crystal & space group & case & lab value & theory & remark & result \\
\hline
Sc3Al3N2O6 & C2/m & - & - & HSE06 & - & calculated widest gap in the density of states around E$_F$ 4.356 eV; calculated energy gap between occupied and unoccupied states 4.356 eV \\
wurtzite BP & P6$_3$mc, No. 186 & - & BP (F-43m): band gap = 2.0 eV (300 K) & HSE06 & - & calculated widest gap in the density of states around E$_F$ 1.703 eV; calculated energy gap between occupied and unoccupied states 1.703 eV \\
β-SeO2 & Pmc21 & Cu substituting for Se (site 1 of 2), 1 in 16 & - & HISS & doubtful: the cell's symmetry or starting geometry may have kept it from a lower structure & calculated widest gap in the density of states around E$_F$ 2.640 eV; calculated energy gap between occupied and unoccupied states 2.640 eV; cell spin magnetic moment 3 Bohr magnetons; maximum site-projected spin moment 1.106 Bohr magnetons \\
monoclinic RbScCr$_2$O$_8$ & C2/m, No. 12 & - & - & HSE06+SOC & - & calculated widest gap in the density of states around E$_F$ 3.786 eV; calculated energy gap between occupied and unoccupied states 3.786 eV \\
cubic Ni$_2$SiO$_4$ & Fd-3m, No. 227 & As-for-Si substitution, substituted fraction x = 1/8 & - & RS-DDH & - & calculated widest gap in the density of states around E$_F$ 1.685 eV; calculated energy gap between occupied and unoccupied states 1.488 eV; cell spin magnetic moment 31 Bohr magnetons; maximum site-projected spin moment 1.722 Bohr magnetons \\
rhombohedral LaGaO$_3$ & - & Eu-for-La substitution, doped with 12.5% europium & undoped LaGaO3 (Pnma): band gap = 4.4 eV & DD-PBE0 & - & calculated widest gap in the density of states around E$_F$ 3.452 eV; calculated energy gap between occupied and unoccupied states 2.273 eV; cell spin magnetic moment 6 Bohr magnetons; maximum site-projected spin moment 5.927 Bohr magnetons \\
trigonal ordered Ga$_{0.25}$Al$_{0.75}$As & P3m1, No. 156 & Sn-for-Ga substitution (site 2 of 2), doped with 25% tin & undoped Ga0.25Al0.75As (alloy, F-43m): band gap = 2.0 eV (300 K, indirect, Schottky barrier photoresponse) & B3LYP & - & calculated widest gap in the density of states around E$_F$ 0.438 eV; calculated energy gap between occupied and unoccupied states 0.000 eV \\
monoclinic Ba$_3$Mn$_3$Zn$_3$Se$_8$S & Cm, No. 8 & widely separated impurity pair & - & HSE06 & not the ground state & calculated widest gap in the density of states around E$_F$ 2.065 eV; calculated energy gap between occupied and unoccupied states 2.065 eV; cell spin magnetic moment 30 Bohr magnetons; maximum site-projected spin moment 4.665 Bohr magnetons; pair interaction energy (negative = attractive) -0.096 eV \\